Formula & Symmetry & Case & Functional & Remark & Result & observed \\
\hline
ZnCdSeTe & P3m1 & - & GGA-PBEsol & without LO-TO splitting & ω_max(Γ) 206 cm⁻¹ & - \\
Ag2HgBr2I2 & P1 & - & GGA-PBEsol & - & transverse sound velocity vt of the polycrystalline aggregate 0.928 km/s; θD from the mean sound velocity 96.39 K & - \\
BaBi2S4 & Cmcm & - & GGA-PBEsol & - & 50th-percentile optical transition energy 3.336 eV & - \\
CoIn2 & Fddd & -1.5% uniaxial strain along [001] & HISS & - & electronic density of states near the Fermi level (within about 0.4 eV) 0.396 states/eV per atom; strain energy Es 2.180 meV per atom; uniaxial normal stress (compression negative) -2.679 GPa & - \\
C8H8OS2 & P-1 & - & MACE-MPA-0+D3(BJ) (machine-learned potential) & doubtful: it relaxed to a cell whose proportions differ from the given one's by over 8% & V/N 11 Å^3/atom & volume = 10.56 Å³/atom (123 K, diffraction) \\
Ge3Sn8C & P3m1 & +3% biaxial strain in the (0001) plane & AM05 & - & electronic density of states near the Fermi level (within about 0.4 eV) 0.174 states/eV per atom & - \\
Ge6S5 & C2/m & - & TM & doubtful: it includes the strain energy of another functional's geometry & formation energy per atom -0.1 eV/atom & - \\
NbIr2Co & Ama2 & - & DFT-LDA & doubtful: it includes the strain energy of another functional's geometry & formation energy per atom -0.5 eV/atom & - \\
PbMoSe3Te & Pm & - & HSE & - & electronic density of states near the Fermi level (within about 0.2 eV) 0.363 states/eV per atom & - \\
W2RuPd2Si4 & P3m1 & on the lattice of W2RuNi2Si4 & HSE & - & electronic density of states near the Fermi level (within about 0.2 eV) 0.343 states/eV per atom & - \\
BaPd3Ge & Imma & - & r²SCAN & - & electronic density of states near the Fermi level (within about 0.2 eV) 0.423 states/eV per atom; VRH shear modulus G 27.47 GPa; E_VRH 74.49 GPa; Poisson's ratio (Voigt–Reuss–Hill average) 0.356; polycrystalline longitudinal elastic wave velocity vl 3.899 km/s; transverse sound velocity vt of the polycrystalline aggregate 1.846 km/s & - \\
BaSrSnS4 & P21/m & - & PET-MAD-S 1.6 (machine-learned potential) & - & frequency of the lowest Γ-point optical mode (negative values denote imaginary frequencies) -63.88 cm⁻¹ & - \\
La5Lu3Sb8 & R-3m & - & r²SCAN & - & formation energy per atom -1.4 eV/atom & - \\
Zr2Au2C & R-3m & on the lattice of Ti2Au2C & HSE & - & electronic density of states near the Fermi level (within about 0.2 eV) 0.318 states/eV per atom; VRH shear modulus G 93.97 GPa; E_VRH 252.9 GPa; elastic tensor component C11 361.1 GPa; elastic tensor component C12 187.4 GPa; elastic tensor component C13 230.7 GPa & - \\
Mo3S4Se2 & Cm & - & rev-vdW-DF2 & - & V/N 19 Å^3/atom & - \\
NaAu3ZrTe4 & P-42m & -1.2% biaxial strain in the (100) plane & r2SCAN+SOC & - & strain energy Es 1.695 meV per atom; average of the two in-plane principal stresses (tension taken as positive) -0.753 GPa & - \\